First-principles data

ferrielectric CuInP2S6 | a switching path (energies and Berry phases in r2SCAN+rVV10) | intrinsic coercive electric field Ec 120.0 MV/cm
ordered Sr0.25Ca0.75Si2 in P-3m1 | r2SCAN meta-GGA | heat of formation -0.41 eV atom⁻¹
ZnAl3GeN5 in P1 | r2SCAN meta-GGA | electronic contribution to the dielectric constant 4.74 | min. optical phonon freq. (Γ point) 193 cm⁻¹ | wavenumber of the highest vibrational mode at the Brillouin zone center with TO–LO splitting 877 cm⁻¹ | mean wavenumber of the polar vibrational modes 569 cm⁻¹
Al2SiCN2 in Cmc2_1, temperature: 300, grain: 20 | Boltzmann equation in the hybrid HSE06 | HSE06-BTE ⟨κl⟩ at 300 K 216.87 W/m-K | phonon thermal conductivity κph in the direction where it is lowest, from the Boltzmann equation with HSE06 at 300 K 206.49 W/m-K | ratio of maximum to minimum directional lattice thermal conductivity at 300 K from the Boltzmann transport equation with HSE06 1.11 | mean relative phonon linewidth at 300 K (BTE, HSE06) 0.20 % | relative coherence contribution to the lattice thermal conductivity at 300 K (BTE, HSE06) 0.23 % | average lattice thermal conductivity at 300 K for a grain size of 20 nm (HSE06) 25.2 W/m-K
PaRu3B in Pm-3m | r2SCAN meta-GGA | heat of formation -0.63 eV atom⁻¹
ZnCN2 in R-3m | r2SCAN meta-GGA | static dielectric constant 16.3
Li3Rh4As in R-3m | r2SCAN meta-GGA | net magnetization 0.00 Bohr magnetons per atom
ordered In0.5Ga1.5O3 in R3 | HSE06 hybrid DFT | calculated electronic band gap 3.90 eV [observed: In0.5Ga1.5O3 (alloy): band gap = 4.55 eV (film)]
Sr4TiTa3O12 in Im-3m | r2SCANh | calculated electronic band gap 0.00 eV
Li2MgCrRe2B6P12 in Cmc2_1, (100) surface, non-spin-polarized | r2SCAN meta-GGA (remark: may be polar) | surface energy 1.89 J m-2
mazorite (Ba3(PO4)2), (0001) surface | r2SCAN meta-GGA | surface energy 0.43 J m-2
zinc-blende AlSb | HSE06+D3 | calculated direct band gap 2.63 eV | calculated Eg^SOC 1.48 eV | mass density 4.38 g/cc | energy above the lowest-energy combination of other phases -179 meV/atom [observed: smallest direct gap = 2.39 eV (zincblende, at zone centre, extrapolated to 0 K), band gap = 1.6 eV, density = 4218 kg/m³ (298 K)]
Be4Ge3O10 in Pmn2_1 | r2SCAN meta-GGA | net magnetization 0.00 Bohr magnetons per atom
Ni3Ga3Si4 in Im-3m | r2SCAN meta-GGA | calculated electronic band gap 0.00 eV
MgSi(BO3)2 in R-3 | r2SCAN meta-GGA | net magnetization 0.00 Bohr magnetons per atom
CrMoO4 in Cmmm | r2SCAN meta-GGA | atomic volume 10.4 A^3/atom